Simulation summary

a-InGaZnO (In:Ga:Zn = 2:1:1), In atom (bonded to 5 O; 3.40 Å from the defect) at interstitial H (charge -1; as H on metal; nearest metals In at 1.7 Å, In at 2.1 Å, Zn at 2.5 Å, In at 3.2 Å and In at 3.4 Å) | r²SCAN (remark: not checked against measurements; a learned potential made the glass; usually not the lowest form at this charge; includes a lasting rearrangement of the glass; without the cell's charged background, about 0.2 eV higher per unit of positive charge; with the core hole its sign may differ) | initial-state In 1s binding energy relative to the average for indium in the defect-free film 0.06 eV | initial-state In 1s core-level binding energy shift relative to the same atom in the defect-free structure 0.20 eV
hydroxyl-covered monoclinic HfO₂(-111) with OH densities of 2.3 nm⁻² (terminal) and 2.3 nm⁻² (bridging), surface Hf atom (bonded to 6 O, and to F of the adsorbate; 1.7 Å below the adsorbate-free surface's top heavy atom; Hf-O 2.12 to 2.26 Å, Hf-adsorbate F 1.97 Å; one of 2 alike) beside reacted NF3 (split into FN (on O) and 2 × F (on Hf)), at a coverage of 0.76/nm² | PBEsol ΔSCF on r2SCAN+rVV10 geometries (remark: its lab check passed, but had no case like this; other products may be lower; less sure for a transition metal in a compound) | ΔBE(Hf 4f7/2) vs. the substrate peak 0.04 eV
the gas-phase reaction Al(N(CH3)2)2(CH3O) → AlH(N(CH3)2)2 + HCHO | ωB97M-V//PBE0-D3(BJ) (remark: not checked against measurements) | molar reaction enthalpy at 298 K 207.7 kJ/mol
a-InGaZnO (In:Ga:Zn = 1:2:1), O atom (bonded to 3 Ga; 3.32 Å from the defect) at an O vacancy (charge 0; the missing O was bonded to 3 Ga; nearest metals Ga at 1.6 Å, Ga at 1.6 Å, Ga at 2.4 Å, Ga at 3.2 Å and Zn at 3.4 Å) | HSE06 on r2SCAN geometries (remark: such values missed their lab check; a learned potential made the glass) | C_Q (e²qQ/h) of ¹⁷O 6.28 MHz
single K atom on S-deficient freestanding monolayer 1H-MoS₂, two neighbouring S atoms removed from the top surface | rev-vdW-DF2 on r2SCAN+rVV10 geometries (remark: the same calculation in r2SCAN+rVV10 missed its lab check) | binding energy at the most stable site, relative to the free atom (positive = bound) 2.70 eV | energy at the top of the pass-through barrier, relative to the atom far from the sheet 6.48 eV | lowest-energy-site energy with respect to an adatom on the pristine monolayer -1.09 eV | relative energy of the pass-through transition state (zero: adatom on pristine sheet) 8.09 eV
reaction Ru(C6H6)* + O* → Ru(cyclo[CCHCHCHCHCH])* + OH* on Ru(0001) | harmonic transition-state theory on optB88-vdW//rev-vdW-DF2 (remark: the same calculation in rev-vdW-DF2 missed its lab check on barriers) | log10 of the forward rate constant in s⁻¹ at 200 °C, per site at unit coverages -6.4 | log10 of the forward rate constant in s⁻¹ at 300 °C, per site at unit coverages -3.1 | log10 of the forward rate constant in s⁻¹ at 400 °C, per site at unit coverages -0.7 | log₁₀(k_−1/s⁻¹), reverse step, per site with θ = 1 for each reacting adsorbate, T = 300 °C 3.3
dissociation of adsorbed CH₃CH₂CH₂ into CH₃CH₂CH* and H* on Al-terminated Al₃Ti(110) | optB88-vdW//rev-vdW-DF2 (remark: the same calculation in rev-vdW-DF2 missed its lab check) | energy barrier for the surface reaction from the adsorbed initial state 1.11 eV
a-InGaZnO (In:Ga:Zn = 3:1:2), O atom (bonded to 3 In and 1 Zn; 2.99 Å from the defect) at an O vacancy holding one H (charge -1; as H on metal; the missing O was bonded to 2 In, 1 Ga and 1 Zn; nearest metals Ga at 1.9 Å, Zn at 1.9 Å, In at 2.1 Å, In at 2.3 Å and In at 3.7 Å) | LAK on r2SCAN geometries (remark: such values missed their lab check; a learned potential made the glass; metals trap two of the electrons, and in HSE06 such forms are almost never as stable as charge +1) | C_Q (e²qQ/h) of ¹⁷O 1.90 MHz
Nb₂CP MAX phase | r²SCAN | a 3.305 Å | unit-cell parameter c 11.546 Å; vs measured: a = 3.287, c = 11.553 Å (293 K, powder XRD)
pseudomorphic W/Pt(100), 1 ML coverage | r2SCAN+rVV10 | electronic work function (EWF) 5.29 eV | shortest bond from the contact layer to a substrate Pt atom 2.70 Å | average Bader charge of the first-layer atoms 0.50 e | top-layer spin magnetic moment per atom (Hirshfeld, absolute value) 0.00 μB | surface-layer d-band centre with respect to the Fermi level -0.17 eV
O-deficient, Sr-doped monoclinic ZrO₂ (P21/c), 3.12% of cation sites holding Sr and 1.56% of O sites empty for charge neutrality, coherent with the (001) plane of the polar phase at -2% biaxial strain, in its own most stable orientation, one SQS supercell (Zr₃₁SrO₆₃) | r2SCAN+rVV10 (remark: not checked against measurements) | computed bandgap (counting any defect levels) 4.21 eV
a-InGaZnO (In:Ga:Zn = 4:2:3), In atom (bonded to 5 O; 2.64 Å from the defect) at interstitial H (charge -1; as H on metal; nearest metals In at 1.8 Å, In at 2.0 Å, Ga at 2.1 Å, In at 2.6 Å and In at 3.5 Å) | HSE06 on r2SCAN geometries (remark: such values missed their lab check, which had only other elements; a learned potential made the glass; usually not the lowest form at this charge) | C_Q(¹¹⁵In) 139 MHz
perovskite-type SrTiO₃, film orientation: (110), biaxial strain: +2%, space group: Cc, No. 9 | r2SCAN+rVV10 (remark: not checked against measurements) | strain energy referenced to the fully relaxed, stress-free cell 45.3 meV per formula unit | average biaxial stress (+ tensile, − compressive) 5.8 GPa
quartz (silica) [P3₂21, No. 154], defect pair of a H interstitial defect and a Si-site vacancy, charge +1, C1 symmetry, local vibrational mode: the 3rd highest of 3 found about its light atoms, in a phonon gap | RPBE at r2SCAN's lattice (remark: its lab check passed, but had no case like this; further local modes may be missing; may depend on the cell's size and k-points) | harmonic wavenumber 942 cm⁻¹
the aqueous equilibrium [AlCl(H2O)5]²⁺ ⇌ [AlCl(OH)(H2O)4]⁺ + H⁺ | PBE0-D3(BJ)/SMD//B3LYP-D4 with 12 explicit outer waters (remark: the same calculation in ωB97M-V/SMD missed its lab check; the method's mean absolute error on like measurements is 2.2 log units) | dissociation constant (pKa, 25 °C) 3.4
CC(O)O adsorbed on the Ir(111) surface | RPBE//rev-vdW-DF2 (remark: the same calculation in rev-vdW-DF2 missed its lab check) | formation energy relative to CH₄(g), H₂O(g) and H₂(g) 4.37 eV
ordered Hf₀.₅Zr₀.₅O₂ [Pc, No. 7], defect pair of substitutional N on the O site and substitutional F on the O site, polar orthorhombic phase, Hf and Zr in alternate (001) planes, charge 0, on the O site with 2 Zr at 2.04 to 2.16 Å and 1 Hf at 2.13 Å and the O site with 2 Hf at 2.12 to 2.24 Å and 2 Zr at 2.15 to 2.26 Å, atom: Hf with 5 O at 2.07 to 2.18 Å, 1 N at 2.17 Å and 1 F at 2.26 Å, 2.2 Å from the defect | r²SCAN | net Bader charge on Hf in the ground state 2.62 e | change in Hf Bader charge relative to the perfect crystal -0.04 e
rock salt AlN with Ge on 18.8% of the cation sites and compensating vacancies on 6.25% of the cation sites, stress-free, one quasi-random Al36Ge9N48 cell | HSE06 on r2SCAN+rVV10 geometries (remark: the same calculation in r2SCAN+rVV10 missed its lab check) | energy relative to the wurtzite-type (B4) structure 365.1 meV per formula unit
Si(100) slab with Cl surface coverage of 13.5 atoms per square nanometre, built from the bare p(2×2) surface with buckled dimers, reaction 1/2 Cl2(g) → Cl(surface), lateral cell area of 1.18 nm² | r2SCAN+rVV10 (remark: this method missed its lab check on metals; a rebuilt layer, which a real surface needn't reach) | mean ΔE_rxn from zero up to this coverage -2.22 eV | mean reaction energy between 10.2 nm⁻² and this coverage -1.75 eV
NaTl [Cmcm], r2SCAN structure, axes c < b < a | r2SCAN + Boltzmann transport with a constant mean free path (remark: this method missed its lab check; a component's sign depends on the scattering that is assumed; the bands' parts of the mean Hall coefficient nearly cancel, so unequal scattering could change even its sign; so anisotropic that a polycrystal's value can lie far from the mean) | normal Hall coefficient at 295 K (low field along a, negative for n-type conduction) 1.10 ×10⁻¹⁰ m³/C | ordinary Hall effect (OHE) coefficient in a weak b-axis magnetic field at 295 K (negative for electrons) -4.69 ×10⁻¹⁰ m³/C | low-field ordinary Hall coefficient R_H at 295 K for B ∥ c 1.27 ×10⁻¹⁰ m³/C | 295 K ordinary Hall coeff. (low field, avg. over directions, − for electrons, + for holes) -0.773 ×10⁻¹⁰ m³/C
a-InGaZnO (In:Ga:Zn = 1:1:2), O atom (bonded to 1 Ga and 2 Zn; 3.13 Å from the defect) at interstitial H (charge -1; as a hydroxyl; nearest metals Zn at 2.6 Å, Zn at 2.6 Å, Ga at 2.6 Å, Ga at 2.6 Å and In at 2.9 Å) | r²SCAN (remark: not checked against measurements; a learned potential made the glass; metals trap two of the electrons, and in HSE06 such forms are almost never as stable as charge +1; includes a lasting rearrangement of the glass; without the cell's charged background, about 0.2 eV higher per unit of positive charge; with the core hole its sign may differ) | initial-state O 1s binding energy relative to the average for oxygen in the defect-free film -0.55 eV | initial-state O 1s core-level binding energy shift relative to the same atom in the defect-free structure -0.13 eV
a-InGaO (In:Ga = 1:5), Ga atom (bonded to 4 O; to 5 O without the defect; 3.27 Å from the defect) at an O vacancy (charge +2; the missing O was bonded to 1 In and 3 Ga; nearest metals In at 2.0 Å, Ga at 2.2 Å, Ga at 2.4 Å, Ga at 2.8 Å and Ga at 3.3 Å) | LAK on r2SCAN geometries (remark: such values missed their lab check; a learned potential made the glass; includes a lasting rearrangement of the glass) | ⁷¹Ga quadrupolar coupling constant C_Q -21.6 MHz
hydrogen interstitial (H_i) in amorphous In-Ga oxide with In:Ga = 2:1, +1 charge state, OH with O bonded to In×2 (2.03/2.17 Å), d(H···O) = 2.3 Å to the next O | r²SCAN (remark: a learned potential made the glass; this method's wavenumbers just missed their lab check) | harmonic O–H stretch wavenumber 3684 cm⁻¹ | O–H bond length 0.969 Å | net Bader charge of H 0.58 e
beta-silicon nitride, substitutional Nb on the Si site, net magnetization 0 μB (q = +1), 1 μB (q = 0) | r²SCAN (remark: this method missed its lab check) | ε(0/+1) − E_v 2.05 eV | E_c − ε(0/+1) 2.94 eV